DFT results

With DFT-PBEsol, we obtain for La3Sn7 [Cmmm] a volume of 27.4 A^3/atom. Experiment gives it a volume of 28.15 Å³/atom (293 K, diffraction).
With PET-OMAD-S (machine-learned potential), we obtain for Y₂AgGe₂ [No. 127] (+1% biaxial strain parallel to (100)) a volume of 21.1 A^3/atom.
Calculations on Ni₂CuO₃ [No. 164] with DFT-PBE yield a volume of 9.4 A^3/atom.
Calculations on TlAlCdTe₄ [No. 82] with DFT-r2SCAN yield a volume of 34.8 A^3/atom.
With PET-MAD-S 1.6 (machine-learned potential), we obtain for La2ScAlO6 [P4/mmm] a volume of 12.0 A^3/atom.
Calculations on SnBi₂ZnO₆ [No. 146] (+1.5% uniaxial strain parallel to [112̄0]) with DFT-PBEsol yield a volume of 13.4 A^3/atom.
With DFT-PBE, we obtain for Al₂PSb [No. 115] a volume of 25.2 A^3/atom.
With DFT-PBE, we obtain for RbAgAu6S4 [Cm] a volume of 27.9 A^3/atom.
Calculations on GePbCSn [No. 115] (-1.6% biaxial strain parallel to (001)) with PET-OMAD-S (machine-learned potential) yield a volume of 22.5 A^3/atom.
Calculations on PdTe₂ [No. 164] with DFT-PBEsol yield a volume of 23.9 A^3/atom. Experiment gives it a volume of 23.90 Å³/atom (113 K, diffraction).
With DFT (LDA), we obtain for Cd₂SrP₂ [No. 164] a volume of 22.2 A^3/atom.
Calculations on TaSi₂C₃ [No. 156] with MACE-MPA-0 (machine-learned potential) yield a volume of 11.8 A^3/atom.
With PET-OMat-S (machine-learned potential), we obtain for SnPbCSe [No. 160] (at 2 GPa) a volume of 25.9 A^3/atom.
With PET-OMat-S (machine-learned potential), we obtain for Fe3Ni2 [P4/mmm] (-1.2% biaxial strain in the (001) plane) a volume of 11.2 A^3/atom.
Calculations on AlGaAg₂O₄ [No. 187] with DFT-PBE yield a volume of 11.9 A^3/atom.
Calculations on Al₂Ga₂PAs₃ [No. 115] (+1% biaxial strain parallel to (001)) with GFN1-xTB (tight binding) yield a volume of 22.8 A^3/atom.
With PET-OMAD-S+D3(BJ) (machine-learned potential), we obtain for HfSiO₄ [No. 109] a volume of 10.0 A^3/atom. Experimentally, HfSiO4 (I41/amd) has a volume of 10.73 Å³/atom (diffraction).
Calculations on GaAl3P2Sb2 [P-4m2] (+1% biaxial strain in the (001) plane) with SevenNet-l3i5 (machine-learned potential) yield a volume of 25.1 A^3/atom.
Calculations on NiCo₂Si₆ [No. 164] with optB88-vdW yield a volume of 13.0 A^3/atom.
With SevenNet-0 (machine-learned potential), we obtain for ZnNiLa₂S₆ [No. 148] (+2% biaxial strain parallel to (0001)) a volume of 20.2 A^3/atom.
With PET-OMat-S (machine-learned potential), we obtain for cuprite Cu₂O a volume of 13.1 A^3/atom. In experiments on it, the volume is 12.96 Å³/atom (diffraction).
Calculations on AlLiO₂ [No. 166] with PBEsol+D3 yield a volume of 9.8 A^3/atom. In experiments on AlLiO2 (P41212), the volume is 10.52 Å³/atom (diffraction).
Calculations on IrZnGd₂O₆ [No. 14] with PBE+U yield a volume of 12.2 A^3/atom.
Calculations on CdCl₂ [No. 225] with PET-OMAD-S+D3(BJ) (machine-learned potential) yield a volume of 21.8 A^3/atom. When CdCl2 (R-3m) is measured, the volume is 24.94 Å³/atom (diffraction).